DFT results

[PET-MAD-S 1.6 (machine-learned potential)] IrPb2 [Fm-3m]: lowest zone-centre optic mode frequency (negative when imaginary) = 103.6 cm⁻¹
[r2SCAN] purple gold (AuAl2), biaxial ε∥ = -1%, (111) plane: lattice constant a = 5.985 Å, ρ_calc = 7.778 g/cm^3, average nearest-neighbor distance = 2.588 Å, shortest Au–neighbor distance in the first coordination shell = 2.588 Å, maximum distance from Au to its first-shell neighbors = 2.603 Å, (111) out-of-plane strain = 0.968 % [experiment: unstrained AuAl2 (Fm-3m): a = 6 Å (diffraction); unstrained AuAl2 (C1, Fm-3m): density = 7.5 g/cm³]
[PBEsol] MgTiHgGa [Pmmm]: DOS near EF (about ±0.2 eV) = 0.469 states/eV per atom, average vF = 4.267 10⁵ m/s, arithmetic mean of the Voigt and Reuss shear moduli = 49.96 GPa, VRH Young's modulus = 127.1 GPa, ν (Hill average) = 0.272, polycrystalline longitudinal sound velocity = 4.419 km/s
[PBEsol] AgZn5 [No. 140]: DOS near EF (about ±0.4 eV) = 0.277 states/eV per atom